[PET-MAD-S 1.6+D3(BJ) (machine-learned potential)] ordered ZnS₀.₅Te₀.₅ (space group I-42d): G_Hill = 28.31 GPa, Young's modulus E in the Hill approximation = 73.62 GPa, elastic constant C11 = 84.96 GPa, elastic constant C12 = 49.12 GPa, elastic constant C13 = 49.78 GPa, elastic constant C33 = 84.87 GPa
[rigid-ion Morse (force field)] cubic CaSiO3 perovskite (space group Pm-3m): G_Hill = 116.5 GPa, Young's modulus E in the Hill approximation = 299.8 GPa, elastic constant C11 = 302.5 GPa, elastic constant C12 = 200.6 GPa, elastic constant C44 = 200.5 GPa, isotropic Poisson ratio (VRH) = 0.287
[PET-OMat-S (machine-learned potential)] Sc₆Zn₆Sn₂Si (space group C2/m): G_Hill = 43.04 GPa, Young's modulus E in the Hill approximation = 109.1 GPa, frequency of the highest optical mode at Γ in the computed cell = 249.4 cm-1, mixing enthalpy with respect to Cmmm Sc₂Zn₂Sn and Cmmm Sc₂Zn₂Si = 10.32 meV atom⁻¹, isotropic Poisson ratio (VRH) = 0.267, longitudinal wave velocity of the polycrystalline aggregate = 4.980 km/s
[MACE-MPA-0 (machine-learned potential)] PtNi₃ (space group R-3m): G_Hill = 92.87 GPa, Young's modulus E in the Hill approximation = 243.2 GPa, elastic constant C11 = 292.3 GPa, elastic constant C12 = 172.9 GPa, elastic constant C44 = 124.9 GPa, isotropic Poisson ratio (VRH) = 0.309
[DFT-PBEsol] K₂SeSO₈ (space group P1): G_Hill = 9.02 GPa, Young's modulus E in the Hill approximation = 22.91 GPa, frequency of the highest optical mode at Γ in the computed cell = 1220 cm-1, mixing enthalpy with respect to P-1 KSO₄ and P-1 KSeO₄ = 2.330 meV atom⁻¹, isotropic Poisson ratio (VRH) = 0.270, longitudinal wave velocity of the polycrystalline aggregate = 3.288 km/s
[BEEF-vdW] ordered K₂.₅Li₀.₅Sb (space group R-3m): G_Hill = 4.35 GPa, Young's modulus E in the Hill approximation = 11.71 GPa, elastic constant C11 = 25.54 GPa, elastic constant C12 = 10.66 GPa, elastic constant C13 = 2.78 GPa, elastic constant C33 = 29.67 GPa
[SevenNet-l3i5 (machine-learned potential)] Cs3F2Cl (space group P-3m1): G_Hill = 7.02 GPa, Young's modulus E in the Hill approximation = 17.96 GPa, elastic constant C11 = 20.51 GPa, elastic constant C12 = 9.30 GPa, elastic constant C13 = 9.57 GPa, elastic constant C33 = 24.75 GPa
[PET-OMat-S (machine-learned potential)] CaY₂Au₃ (space group P4/mmm): G_Hill = 23.99 GPa, Young's modulus E in the Hill approximation = 63.91 GPa, elastic constant C11 = 89.69 GPa, elastic constant C12 = 49.76 GPa, elastic constant C13 = 49.26 GPa, elastic constant C33 = 95.78 GPa
[hybrid DFT (HSE06)] CaPt₃Ga₂ (space group P6/mmm): G_Hill = 76.67 GPa, Young's modulus E in the Hill approximation = 195.8 GPa, elastic constant C11 = 244.9 GPa, elastic constant C12 = 80.12 GPa, elastic constant C13 = 92.58 GPa, elastic constant C33 = 304.3 GPa
[SevenNet-0 (machine-learned potential)] NaLuRhSb (space group Imm2): G_Hill = 14.63 GPa, Young's modulus E in the Hill approximation = 41.57 GPa, isotropic Poisson ratio (VRH) = 0.421, longitudinal wave velocity of the polycrystalline aggregate = 3.465 km/s, transverse sound velocity v_t of the polycrystalline aggregate = 1.279 km/s, Debye temperature Θ_D from the average sound velocity = 160.3 K
[MACE-MPA-0 (machine-learned potential)] ordered Mg₀.₂₅Zn₀.₅Hg₀.₂₅S₀.₂₅Se₀.₇₅ (space group Pm): G_Hill = 18.71 GPa, Young's modulus E in the Hill approximation = 49.95 GPa, frequency of the highest optical mode at Γ in the computed cell = 291.2 cm-1, mixing enthalpy with respect to Pm Mg₃HgSSe₃ and Pm Zn₃HgSSe₃ = 2.002 meV atom⁻¹, isotropic Poisson ratio (VRH) = 0.335, longitudinal wave velocity of the polycrystalline aggregate = 3.836 km/s
[hybrid DFT (HSE06)] NaCl-type BaO: G_Hill = 37.58 GPa, Young's modulus E in the Hill approximation = 96.69 GPa, elastic constant C11 = 126.0 GPa, elastic constant C12 = 50.18 GPa, elastic constant C44 = 37.35 GPa, isotropic Poisson ratio (VRH) = 0.286 [lab value: shear modulus = 36.7 GPa (rock salt, 280 K, adiabatic, Hill average of single-crystal constants, ultrasonic pulse), C11 = 125.7 GPa (single crystal, 293 K, ultrasonic), C12 = 50 GPa (experimental value quoted from Madelung's handbook), C44 = 33.7 GPa (experimental value quoted from Madelung's handbook), Poisson's ratio = 0.282 (rock salt, 280 K, adiabatic, Hill average of single-crystal constants, ultrasonic pulse)]
[MACE-MPA-0 (machine-learned potential)] La₂YScO₆ (space group R3): G_Hill = 46.89 GPa, Young's modulus E in the Hill approximation = 124.3 GPa, frequency of the highest optical mode at Γ in the computed cell = 544.7 cm-1, mixing enthalpy with respect to R-3 LaYO₃ and R-3 LaScO₃ = 6.228 meV atom⁻¹, isotropic Poisson ratio (VRH) = 0.325, longitudinal wave velocity of the polycrystalline aggregate = 5.761 km/s
[MACE-MPA-0 (machine-learned potential)] ZrRuNiIn (space group F-43m): G_Hill = 39.07 GPa, Young's modulus E in the Hill approximation = 107.7 GPa, elastic constant C11 = 169.2 GPa, elastic constant C12 = 136.6 GPa, elastic constant C44 = 69.17 GPa, isotropic Poisson ratio (VRH) = 0.378
[PET-OMat-S (machine-learned potential)] HfZn₂Ga₂ (space group Cmcm): G_Hill = 53.47 GPa, Young's modulus E in the Hill approximation = 134.1 GPa, isotropic Poisson ratio (VRH) = 0.254, longitudinal wave velocity of the polycrystalline aggregate = 4.249 km/s, transverse sound velocity v_t of the polycrystalline aggregate = 2.439 km/s, Debye temperature Θ_D from the average sound velocity = 316.3 K
[SevenNet-l3i5 (machine-learned potential)] LaZn₃Al (space group I4mm): G_Hill = 16.87 GPa, Young's modulus E in the Hill approximation = 46.25 GPa, elastic constant C11 = 82.41 GPa, elastic constant C12 = 37.13 GPa, elastic constant C13 = 55.00 GPa, elastic constant C33 = 80.93 GPa
[rev-vdW-DF2] rock-salt CdS: G_Hill = 35.79 GPa, Young's modulus E in the Hill approximation = 92.38 GPa, isotropic Poisson ratio (VRH) = 0.291, longitudinal wave velocity of the polycrystalline aggregate = 4.595 km/s, transverse sound velocity v_t of the polycrystalline aggregate = 2.497 km/s, Debye temperature Θ_D from the average sound velocity = 301.1 K [lab value: CdS (P63mc): Young's modulus = 45 GPa, Poisson's ratio = 0.38, longitudinal speed of sound = 4.47 km/s; CdS (hexagonal, P63mc): shear modulus = 15 GPa (polycrystal, 293 K); CdS (hexagonal, point group 6mm, P63mc): transverse speed of sound = 1800 m/s (single crystal, shear mode); CdS (wurtzite, P63mc): Debye temperature = 220 K]
[SevenNet-l3i5 (machine-learned potential)] RuPdGeSi (space group Pmn2₁): G_Hill = 49.99 GPa, Young's modulus E in the Hill approximation = 135.9 GPa, isotropic Poisson ratio (VRH) = 0.359, longitudinal wave velocity of the polycrystalline aggregate = 5.172 km/s, transverse sound velocity v_t of the polycrystalline aggregate = 2.426 km/s, Debye temperature Θ_D from the average sound velocity = 329.2 K
[PET-OMat-S (machine-learned potential)] Na₂BiInSe₄ (space group P2/m): G_Hill = 20.38 GPa, Young's modulus E in the Hill approximation = 51.19 GPa, isotropic Poisson ratio (VRH) = 0.256
[PET-MAD-S 1.6 (machine-learned potential)] ordered MgS₀.₂Te₀.₆Se₀.₂ (space group Cm): G_Hill = 15.74 GPa, Young's modulus E in the Hill approximation = 41.90 GPa, frequency of the highest optical mode at Γ in the computed cell = 346.3 cm-1, mixing enthalpy with respect to Imm2 Mg₅SSe₄ and Imm2 Mg₅STe₄ = 5.815 meV atom⁻¹, isotropic Poisson ratio (VRH) = 0.331, longitudinal wave velocity of the polycrystalline aggregate = 4.254 km/s
[PET-OMat-S (machine-learned potential)] Ba₂NiF₆ (space group P-3m1): G_Hill = 30.84 GPa, Young's modulus E in the Hill approximation = 80.64 GPa, elastic constant C11 = 112.7 GPa, elastic constant C12 = 45.14 GPa, elastic constant C13 = 50.78 GPa, elastic constant C33 = 108.7 GPa
[SevenNet-l3i5 (machine-learned potential)] SrPtZn (space group Pnma): G_Hill = 19.71 GPa, Young's modulus E in the Hill approximation = 53.95 GPa, isotropic Poisson ratio (VRH) = 0.368, longitudinal wave velocity of the polycrystalline aggregate = 3.311 km/s, transverse sound velocity v_t of the polycrystalline aggregate = 1.512 km/s, Debye temperature Θ_D from the average sound velocity = 180.1 K
[r2SCAN+D3(BJ)] ordered Al₀.₅In₀.₅Se (space group Cm): G_Hill = 16.64 GPa, Young's modulus E in the Hill approximation = 41.67 GPa, mixing enthalpy with respect to R3m InSe and R3m AlSe = -21.87 meV atom⁻¹, isotropic Poisson ratio (VRH) = 0.252
[PET-MAD-S 1.6 (machine-learned potential)] AuAg₄ (space group I4/m): G_Hill = 27.68 GPa, Young's modulus E in the Hill approximation = 75.50 GPa, elastic constant C11 = 121.5 GPa, elastic constant C12 = 73.94 GPa, elastic constant C13 = 81.07 GPa, elastic constant C33 = 115.7 GPa
[DFT (LDA)] SnTeS (space group P42mc): G_Hill = 8.66 GPa, Young's modulus E in the Hill approximation = 23.90 GPa, isotropic Poisson ratio (VRH) = 0.380
[PET-OMat-S (machine-learned potential)] Ir3Rh3Pt2Al8 (space group Fmm2): G_Hill = 91.33 GPa, Young's modulus E in the Hill approximation = 237.8 GPa, frequency of the highest optical mode at Γ in the computed cell = 325.6 cm-1, mixing enthalpy with respect to Pmmm Rh₃PtAl₄ and Pmmm Ir₃PtAl₄ = 0.675 meV atom⁻¹, isotropic Poisson ratio (VRH) = 0.302, longitudinal wave velocity of the polycrystalline aggregate = 5.378 km/s
[DFT-PBEsol] CsRbK2Pt2Te4 (space group C2): G_Hill = 8.86 GPa, Young's modulus E in the Hill approximation = 23.67 GPa, frequency of the highest optical mode at Γ in the computed cell = 184.1 cm-1, mixing enthalpy with respect to Imm2 RbKPtTe₂ and Imm2 CsKPtTe₂ = 0.496 meV atom⁻¹, isotropic Poisson ratio (VRH) = 0.336, longitudinal wave velocity of the polycrystalline aggregate = 2.474 km/s
[PET-OMat-S+D3(BJ) (machine-learned potential)] CaMgGe (space group P4/nmm): G_Hill = 35.30 GPa, Young's modulus E in the Hill approximation = 84.62 GPa, elastic constant C11 = 99.23 GPa, elastic constant C12 = 9.99 GPa, elastic constant C13 = 29.90 GPa, elastic constant C33 = 83.32 GPa
[DFT (r2SCAN)] CaAsP₂ (space group P-1): G_Hill = 31.87 GPa, Young's modulus E in the Hill approximation = 79.73 GPa, isotropic Poisson ratio (VRH) = 0.251, longitudinal wave velocity of the polycrystalline aggregate = 5.314 km/s, transverse sound velocity v_t of the polycrystalline aggregate = 3.064 km/s, Debye temperature Θ_D from the average sound velocity = 363.5 K
[MACE-MPA-0 (machine-learned potential)] CsInBr3 (space group R-3): G_Hill = 5.04 GPa, Young's modulus E in the Hill approximation = 13.47 GPa, elastic constant C11 = 19.56 GPa, elastic constant C12 = 11.41 GPa, elastic constant C13 = 10.61 GPa, elastic constant C33 = 18.48 GPa
[DFT (r2SCAN)] MgBeGe2P4 (space group I-4): G_Hill = 48.10 GPa, Young's modulus E in the Hill approximation = 120.4 GPa, elastic constant C11 = 124.4 GPa, elastic constant C12 = 56.32 GPa, elastic constant C13 = 58.87 GPa, elastic constant C33 = 129.6 GPa
[PET-OMat-S (machine-learned potential)] ScNbCo₂Sb₂ (space group Pmn2₁): G_Hill = 77.44 GPa, Young's modulus E in the Hill approximation = 194.8 GPa, isotropic Poisson ratio (VRH) = 0.258, longitudinal wave velocity of the polycrystalline aggregate = 5.590 km/s, transverse sound velocity v_t of the polycrystalline aggregate = 3.192 km/s, Debye temperature Θ_D from the average sound velocity = 401.6 K